DFT results

tetragonal AgCuAlInTe4 (I-4, tetragonal)
functional: GW (G0W0@HSE06)
calculated energy gap: 1.05 eV

hexagonal Ba5Ca (P-62m, hexagonal)
functional: HISS
calculated energy gap: 0.00 eV

(001)-oriented monoclinic HfZrCoAs surface (P21/m, monoclinic), 14.0 Å thick
functional: r²SCAN
calculated energy gap: 0.00 eV

tetragonal Ti2Ir5Rh (I4/mmm, tetragonal)
functional: r²SCAN
calculated energy gap: 0.00 eV

triclinic Ti2Pt2S6TeSe (P1, triclinic)
functional: HISS
calculated energy gap: 0.89 eV

(001)-oriented tetragonal AlP surface (P42/mnm, tetragonal), 3.9 Å thick
functional: HSE06
calculated energy gap: 3.14 eV
measured: bulk AlP (phase not stated): band gap = 2.5 eV (indirect, at low temperature)

monoclinic Al3BAs2P2 (Cm, monoclinic)
functional: HSE06
calculated energy gap: 1.69 eV

orthorhombic Rb3KNa2Li2Te4 (Fmm2, orthorhombic)
functional: HSE06
calculated energy gap: 2.93 eV

1T-TiTe2 (P-3m1, trigonal), freestanding sheet, 1 layer thick
functional: r2SCAN+D3(BJ)
calculated energy gap: 0.00 eV
measured: bulk TiTe2 (P-3m1): band gap = 0 eV (metallic, no gap)

tetragonal CsIn3 (I-4m2, tetragonal)
functional: PBEsol
remark: doubtful: the gap is so narrow that the bands may be crossed or inverted
calculated energy gap: 0.03 eV

monoclinic Mg5Se2S2Te (Cm, monoclinic)
functional: r²SCAN
calculated energy gap: 2.34 eV

triclinic SiSbTe2S (P1, triclinic)
functional: HSEsol
calculated energy gap: 0.95 eV

Hf2ZnN, thin (11-20)-oriented layer, approximately 10 Å thick, indexed in the unit cell of the ordered structure
functional: HSE03
calculated energy gap: 0.00 eV

(10-10)-oriented trigonal Cs3ClBr2 surface (P-3m1, trigonal), 8.7 Å thick
functional: HSE06
calculated energy gap: 4.13 eV

orthorhombic Ir2Pd2CoNi3Si4 (Fmm2, orthorhombic)
functional: PBEsol+SOC
calculated energy gap: 0.00 eV

(110)-oriented cubic Fr2KAlCl6 surface (Fm-3m, cubic), 11.2 Å thick
functional: N12-SX
calculated energy gap: 5.16 eV

(100)-oriented tetragonal MgLaIrSi2 surface (I-4m2, tetragonal), 6.2 Å thick
functional: HSE03
calculated energy gap: 0.00 eV

(11-20)-oriented trigonal In4P3As surface (P3m1, trigonal), 4.2 Å thick
functional: PBEsol
calculated energy gap: 1.89 eV

EuIrSn2 (Cmcm), (010) surface, 11.0 Å film
functional: HISS
calculated energy gap: 0.00 eV

orthorhombic ScSCl (Pmmn, orthorhombic)
functional: HSE06+D3
calculated energy gap: 3.17 eV

YScCTe (P63mc), (11-20) surface, 7.3 Å film
functional: HSE06
calculated energy gap: 2.19 eV

Y2PtSi, (001) film, about 7 Å thick (on the ordered crystal's own axes), with Lu for the outermost Y
functional: HSEsol+SOC
calculated energy gap: 0.00 eV

monoclinic Ag3Zn2F8 (C2/m, monoclinic)
functional: HSE06
calculated energy gap: 0.00 eV

(010)-oriented orthorhombic In2TeMoO8 surface (Cmmm, orthorhombic), 6.9 Å thick
functional: HSE06
calculated energy gap: 1.83 eV